Computed values

| compound | space group | measured | theory | remark | average volume per atom [Å^3/atom] |
|---|---|---|---|---|---|
| HfMoCN | P3m1 | - | MACE-MPA-0 (machine-learned potential) | - | 11.3 |
| Au₄As₅P | Cm, no. 8 | - | r2SCAN | - | 22.1 |
| BaPbTi₂O₆ | Pmm2, no. 25 | - | MACE-MPA-0 (machine-learned potential) | - | 14.1 |
| ZrGa3 | I4/mmm | volume = 17.21 Å³/atom (diffraction) | PET-OMat-S (machine-learned potential) | - | 17.6 |
| monoclinic In₂Ge₂O₇ | - | volume = 12.54 Å³/atom (diffraction) | PET-OMAD-S (machine-learned potential) | - | 13.0 |
| AlSe | C2/m, no. 12 | - | r2SCAN+D3(BJ) | - | 26.3 |
| CdHgBeZnS₄ | Cm, no. 8 | - | r2SCAN | - | 21.0 |
| CrFeAs | P4/nmm, no. 129 | - | PBEsol | doubtful | 12.5 |
| TiVSi4 | Amm2 | - | LDA | - | 13.0 |
| Hg₃ZnCdSeTe₄ | Cm, no. 8 | - | PET-OMat-S (machine-learned potential) | - | 33.9 |
| Sr₃CdIn₂Al₆Sb₃ | P31m, no. 157 | - | PET-OMAD-S (machine-learned potential) | - | 27.3 |
| La₂AgCuSb₄ | P4̄m2, no. 115 | - | PBEsol | - | 25.1 |
| RuNi3 | Pmmn | - | PBEsol | - | 11.1 |
| Al₃BN₄ | P6̄m2, no. 187 | - | rVV10 | - | 12.5 |
| SnSi₃ | P3m1, no. 156 | - | revTPSS | - | 23.5 |
| cubic Laves phase LaAl₂ | Fd3̄m, no. 227 | - | PET-OMat-S (machine-learned potential) | - | 22.6 |
| AlGaAs2 | P4/mmm | - | PBE | - | 19.2 |
| beta-NbNO | - | volume = 10.65 Å³/atom (diffraction) | PBEsol | - | 10.5 |
| Li₂Ga₂SiGe | P4̄m2, no. 115 | - | PET-OMat-S (machine-learned potential) | - | 17.4 |
| Ba2ZnBiSb | Ima2 | - | PBE | - | 37.8 |
| ZrTi3N4 | C2/m | - | PBEsol | - | 10.0 |
| zinc-blende CdTe | F-43m | volume = 34.01 Å³/atom (diffraction) | PET-OMat-S (machine-learned potential) | - | 36.4 |
| WMoO₆ | P4cc, no. 103 | - | PBEsol | - | 13.5 |
| ZrSnSe₄ | P2/m, no. 10 | - | LDA | - | 24.4 |
| Fe₂PtNi₉ | P3̄m1, no. 164 | - | PBE | - | 11.5 |
| GaSb | I4̄m2, no. 119 | - | MACE-MPA-0 (machine-learned potential) | - | 29.8 |
| Ag₂CS₃ | Cmc2₁, no. 36 | - | PBE | - | 20.4 |
| Li₁₂Cl₉IBr₂ | C2/m, no. 12 | - | PBE+D3(BJ) | - | 17.4 |
| W₃Mo | Cmmm, no. 65 | - | PBEsol | - | 15.6 |
| In4P3As | Cm | - | PBEsol | - | 25.9 |
| B2NAs | Cm | - | PBE | - | 10.9 |
| Li₄MgZnSiGeO₈ | Pm, no. 6 | - | PBEsol | - | 10.4 |